Simulation summary

At the PBE level, zinc blende Si$_{0.5}$Ge$_{0.5}$ ((001) biaxial strain, ε = +1.5%) shows a lowest optical phonon at the zone centre (negative if imaginary) of 392.4 cm⁻¹. According to PBEsol, GeSi$_{5}$ in I$\bar{4}$m2 ((110) biaxial strain, ε = -1%) has a volume of 20.3 Å³ per atom. According to LAK, alpha-caesium chloride ((001) biaxial strain, ε = +1.5%) (remark: without LO-TO splitting) has a top optical phonon of 94 cm⁻¹. As measured, CsCl (Pm-3m) has a highest zone-centre phonon of 101 cm⁻¹ (film, far-infrared transmission). According to rSCAN, Pd2GeSi in Pmn21 (+1.5% biaxial strain in the (001) plane, other dimensions held) has a density of states within about 0.2 eV of the Fermi level of 0.238 states/eV per atom. At the PBEsol level, SnC$_{2}$O$_{6}$ in C2 shows a density of 4.456 g/cm³, a mean distance to the nearest neighbour of 1.446 Å, a lattice constant a of 8.639 Å, a lattice constant b of 4.081 Å, a lattice constant c of 5.048 Å and a β of the conventional cell of 91.21 °. At the revPBE level, Sr$_{2}$BiTaO$_{6}$ in Pmm2 (keeping the Ba$_{2}$BiTaO$_{6}$ lattice) shows a theoretical smallest direct gap of 2.224 eV. According to PBE+D4, InGa2AlSb4 in R3m (remark: doubtful: it includes the strain energy of another functional's geometry) has an energy of formation of -0.05 eV per atom. According to HSE06@PBE, ordered Al$_{0.75}$In$_{0.25}$N in I4/mmm (+1.2% axial strain in the [001] direction) has a theoretical band gap of 3.35 eV. According to PBE, FeCo2Ge in Fm-3m (on the lattice of FeCo2In) (remark: doubtful) has a density of states within about 0.2 eV of the Fermi level of 0.251 states/eV per atom and a spin polarisation near the Fermi level of 58.65 %. At the PBE level, ZrTa$_{3}$C$_{4}$ in R$\bar{3}$m shows a density of states within about 0.2 eV of the Fermi level of 0.281 states/eV per atom. According to PBE, InGaS$_{3}$ in C2/m ((100) biaxial strain, ε = +2%) has a longest distance from Ga to its first shell of neighbours of 2.366 Å and a strain normal to the (100) plane of -3.087 %. According to PBEsol, Cu2CoPtAl4 in Cmmm (-2% biaxial strain in the (100) plane) has a net moment of 0.04 μB per atom.